Calculated properties

## monoclinic W4Mo3 (C2/m)
EAM (force field) results
bulk modulus B0: 292 GPa

## cubic ordered Hf0.75Ti0.25N (Pm-3m)
SevenNet-l3i5 (machine-learned potential) results
bulk modulus B0: 272 GPa

## tetragonal Ba2PbHfO6 (P4/mmm)
DFT-PBE results
bulk modulus B0: 129 GPa

## rock-salt GaAs (Fm-3m)
DFT (LDA) results
bulk modulus B0: 87 GPa
observed: GaAs (zincblende, F-43m): bulk modulus 74.8 GPa

## CdSnN2 (P-4m2)
DFT-PBE results
bulk modulus B0: 117 GPa

## CuAu-ordered InGaP2 (P-4m2)
GFN1-xTB (tight binding) results
bulk modulus B0: 72 GPa

## hexagonal La2O3
vdW-DF-C09 results
bulk modulus B0: 130 GPa
observed: bulk modulus 102 GPa (powder, high-pressure X-ray diffraction)

## cubic Nb2Cd3As4 (P-43m)
MACE-MPA-0 (machine-learned potential) results
bulk modulus B0: 59 GPa

## HgZnSSe (P3m1)
DFT-r2SCAN results
bulk modulus B0: 61 GPa

## Nb2Se8I (I422)
PET-OMat-S (machine-learned potential) results
bulk modulus B0: 15 GPa

## orthorhombic PbSO4 (Pmn21)
r2SCAN+rVV10 results
bulk modulus B0: 53 GPa
observed: PbSO4 (Pnma): bulk modulus 59 GPa (synchrotron X-ray diffraction in a diamond anvil cell)

## rhombohedral SrLi3AuSb2 (R3m)
MACE-MPA-0 (machine-learned potential) results
bulk modulus B0: 43 GPa

## orthorhombic ordered Sn0.5Ge0.5O2 (Cmmm)
rigid-ion Morse (force field) results
bulk modulus B0: 247 GPa

## trigonal MgCaZnO3 (P3m1)
DFT-PBEsol results
bulk modulus B0: 106 GPa

## 4H-Ag (P63/mmc), started as P63/mmc
EAM (force field) results
bulk modulus B0: 104 GPa
observed: Ag (Fm-3m): bulk modulus 103.8 GPa (300 K, adiabatic)

## Ba2SrTi3O9 (Cm)
rigid-ion Morse (force field) results
remark: doubtful
bulk modulus B0: 164 GPa